Lattice constant a, by material and method

Pr2BiO2 (I4/mmm): calculated: DFT (PBEsol) 3.944 Å | measured: 4.014 Å (powder)
Mg2EuAs2 (P-3m1): calculated: DFT (PBEsol) 4.362 Å | measured: 4.393 Å (X-ray diffraction)
Cs2NaCrF6 (Fm-3m): calculated: hybrid DFT (HSE06) 8.76 Å; DFT (PBE) 8.832 Å; DFT (r2SCAN) 8.681 Å | measured: 8.706 Å (cubic elpasolite, high-pressure form)
Mg3P2 (Pn-3m): calculated: DFT (r2SCAN) 5.982 Å; DFT (PBE) 6.02 Å; DFT (PBEsol) 5.982 Å | measured: 5.92 Å (diffraction)
Chevrel-phase NpMo6Se8: calculated: DFT (PBEsol) 9.25 Å | measured: 9.45 Å (rhombohedral, hexagonal axes)
hexagonal diamond Si (P63/mmc): calculated: DFT (LDA) 3.805 Å; DFT (PBEsol) 3.826 Å; DFT (r2SCAN) 3.829 Å; DFT (PBE) 3.851 Å; hybrid DFT (HSE06) 3.83 Å | measured: 3.8 Å (δ, hP4, metastable, decompressed from β-Si)
KMoPO5Cl (P4/nmm): calculated: hybrid DFT (HSE06) 6.45 Å; DFT (r2SCAN) 6.457 Å | measured: 6.436 Å (tetragonal, 293 K, single crystal XRD)
antifluorite Na2Se (Fm-3m): calculated: DFT (LDA) 6.645 Å; DFT (PBE) 6.843 Å; PBE0 6.794 Å; r²SCAN-L 6.738 Å; hybrid DFT (HSE06) 6.795 Å | measured: 6.81 Å (fluorite, X-ray diffraction); 6.823 Å (antifluorite)